First-principles data

Within LDA, SnSSe [No. 186] is found to have an electron effective mass of 0.30 m0.
Within r²SCAN, the Ca-Co-Ir-Pb compound Ca₄Co₃Ir₃Pb₂ [No. 166] (+3% biaxial strain in the (0001) plane, other dimensions held) is found to have a mean nearest-neighbour (NN) spacing of 2.880 angstrom, a shortest Ca–neighbor distance in the first coordination shell of 3.029 angstrom and a largest Ca–ligand distance in the first coordination shell of 3.715 angstrom.
Within HSE, the Mg-Y-Ga compound Mg₃Y₄Ga [No. 123] (remark: doubtful: it includes the strain energy of another functional's geometry) is found to have a ΔH_f of -0.3 eV atom⁻¹.
Within GGA-PBEsol, the zirconium iron antimonide ZrFe₂Sb [No. 194] (remark: not the ground state) is found to have an elastic constant C13 of 95.74 GPa, an elastic constant C33 of 257.6 GPa, an elastic constant C44 of 66.75 GPa, a largest on-site spin moment of 1.259 μB, an isotropic Poisson ratio (VRH) of 0.292 and a speed of sound (longitudinal, polycrystalline) of 5.433 km s⁻¹.
Within GGA-PBEsol, the Ca-In compound Ca₂In [No. 189] (on the lattice of Sr2In) is found to have a density of states within about 0.2 eV of the Fermi energy of 0.742 states/eV per atom, an isotropic shear modulus μ (Hill approximation) of 9.41 GPa, a modulus of elasticity (Hill average) of 22.56 GPa, an elastic constant C11 of 25.40 GPa, an elastic constant C12 of 7.08 GPa and an elastic constant C13 of 8.98 GPa.
Rh4NiCu5 [P3m1] (+1% biaxial strain in the (0001) plane, other dimensions held) was studied in HSE, where its net magnetic moment μ equals 0.2 μB/atom.
Within GGA-PBEsol, the Gd-Ag-In compound GdAg₂In [No. 123] (P4/mmm order with 33% unlike pairs) is found to have a mean atomic volume of 22 Å^3/atom. In the lab, GdAg2In (Fm-3m) shows a volume of 21.12 Å³/atom (diffraction).
Al5PAs3Sb [Imm2] was studied in GGA-PBEsol (remark: doubtful), where its directionally averaged hole effective mass (harmonic mean) equals 0.260 m0.